Simulation summary

At the BLYP level, IrCoSi4 [P4/mmm] shows a theoretical energy band gap of 0.00 eV.

According to LDA, hcp Re [P63/mmc, no. 194] (uniaxial strain ∥ [1-100]: -0.8%) has a theoretical energy band gap of 0.00 eV. Measurements on unstrained Re (P63/mmc) find a band gap of 0 eV (a metal, no gap).